Simulation summary

- titanium oxide (TiO₂) (space group I4̄), same cell size and shape as GeO₂: WC calculated lowest direct band-gap energy E_dir 4.039 eV; vs lab value: unstrained TiO2 (anatase, I41/amd): smallest direct gap 3.5 eV
- zinc molybdenum nitride (ZnMoN₂) (space group P6₃/mmc), biaxially strained by -0.5% in the (0001) plane: GLLB-SC calculated lowest direct band-gap energy E_dir 1.709 eV
- MgZn3S2Se2 (space group P3m1): AM05+U calculated lowest direct band-gap energy E_dir 1.960 eV
- gallium aluminum selenide (GaAlSe₂) (space group P6̄m2): rVV10 calculated lowest direct band-gap energy E_dir 0.809 eV
- GeSiS₄ (space group I4̄): optB88-vdW (remark: doubtful: it relaxed to a cell whose proportions differ from the given one's by over 8%) calculated lowest direct band-gap energy E_dir 2.056 eV
- LaTeF (space group P63/mmc), on the lattice of LaSeF: DFT-HSE06 calculated lowest direct band-gap energy E_dir 1.412 eV
- zinc cadmium telluride (Zn₂Cd₃Te₅) (space group I4̄m2): DFT-HSE06 calculated lowest direct band-gap energy E_dir 1.710 eV; vs lab value: Zn0.40Cd0.60Te (alloy, F-43m): band gap 1.84 eV (film, 4.5 K, exciton photoluminescence plus binding energy)
- ZnSiPSb (space group I2₁2₁2₁), same cell size and shape as ZnSiPAs: rev-vdW-DF2 calculated lowest direct band-gap energy E_dir 0.371 eV
- SnSi₃O₈ (space group Pmmm): B3LYP calculated lowest direct band-gap energy E_dir 5.470 eV
- magnesium aluminum zirconium oxide (MgAl₂ZrO₆) (space group P3̄m1): r2SCAN+rVV10 calculated lowest direct band-gap energy E_dir 2.136 eV
- potassium sodium gold selenide (KNa₂AuSe₂) (space group Pnnm): DFT-HSE06 calculated lowest direct band-gap energy E_dir 3.501 eV, Hill-averaged shear modulus GH 9.81 GPa, VRH-averaged elastic modulus E 25.37 GPa, Poisson's ratio (Hill) 0.293, longitudinal sound velocity vl (polycrystalline) 2.757 km/s, isotropic aggregate VS 1.490 km/s
- InGaO3 (space group R3c), +1.5% biaxial strain in the (0001) plane, other dimensions held: AM05 calculated lowest direct band-gap energy E_dir 1.640 eV; vs lab value: unstrained InGaO3 (β-Ga2O3 type, C2/m): band gap 3.3 eV (approximate)
- BaCdO2 (space group P3121): DFT-PBEsol calculated lowest direct band-gap energy E_dir 1.692 eV
- PtTeO₄ (space group I4̄): B1WC calculated lowest direct band-gap energy E_dir 1.711 eV
- cesium rubidium gold phosphide (Cs₃RbAu₂P₂) (space group Pm): DFT-HSE06 calculated lowest direct band-gap energy E_dir 1.428 eV
- LaAgCdP2 (space group P3m1): optB88-vdW calculated lowest direct band-gap energy E_dir 0.724 eV
- half-Heusler IrTiSb (space group F4̄3m): DFT-PBEsol calculated lowest direct band-gap energy E_dir 1.730 eV; vs lab value: smallest direct gap 2.4 eV (powder, diffuse reflectance)
- MgPb₃S₂Se₂ (space group R3̄m), same cell size and shape as Pb₃CdS₂Se₂: TASK calculated lowest direct band-gap energy E_dir 1.819 eV
- RbKCaH4 (space group I4mm): evGW0@r2SCAN calculated lowest direct band-gap energy E_dir 6.742 eV
- AlSBr (space group Pmn2₁): BEEF-vdW calculated lowest direct band-gap energy E_dir 3.009 eV
- CdPO₂Cl (space group P2₁/m): DFT-HSE06 calculated lowest direct band-gap energy E_dir 3.409 eV
- tetragonal TiPbO₃ (space group P4mm), biaxially strained by +1% in the (110) plane: TPSSh calculated lowest direct band-gap energy E_dir 3.646 eV
- Zn₅SSe₄ (space group R3m), biaxially strained by -2.4% in the (112̄0) plane: DFT-PBEsol calculated lowest direct band-gap energy E_dir 1.287 eV; vs lab value: ZnS0.2Se0.8 (P63mc): band gap 2.84 eV (nanostructure, UV-vis absorption edge)
- B3 BeTe, biaxially strained by +0.5% in the (111) plane: DFT-r2SCAN calculated lowest direct band-gap energy E_dir 3.983 eV; vs lab value: unstrained BeTe (F-43m): smallest direct gap 4.2 eV
- HfHgCuNaSSe₃ (space group P1): DFT-PBEsol calculated lowest direct band-gap energy E_dir 0.751 eV
- Cu2CdHfSe2Te2 (space group Fmm2), +1% biaxial strain in the (001) plane, other dimensions held: DFT-HSE06 calculated lowest direct band-gap energy E_dir 1.692 eV
- PbSn₂SiO₈ (space group Cmmm), same cell size and shape as Sn₂GeSiO₈: B1WC calculated lowest direct band-gap energy E_dir 2.964 eV
- In2AlP2As (space group P3m1), +1% biaxial strain in the (0001) plane: RS-DDH calculated lowest direct band-gap energy E_dir 1.466 eV
- Al₅InPAs₅ (space group Pmm2): DFT-HSE06 calculated lowest direct band-gap energy E_dir 2.076 eV
- calcium zinc sulfide (CaZn₄S₅) (space group I4̄m2): HISS calculated lowest direct band-gap energy E_dir 3.672 eV
- C2F6S (space group P21/m), at 2 GPa: DD-r2SCANH calculated lowest direct band-gap energy E_dir 9.715 eV
- barium strontium oxide (Ba₂SrO₃) (space group Cmcm), under 4.5 GPa: DFT-HSE06 calculated lowest direct band-gap energy E_dir 4.062 eV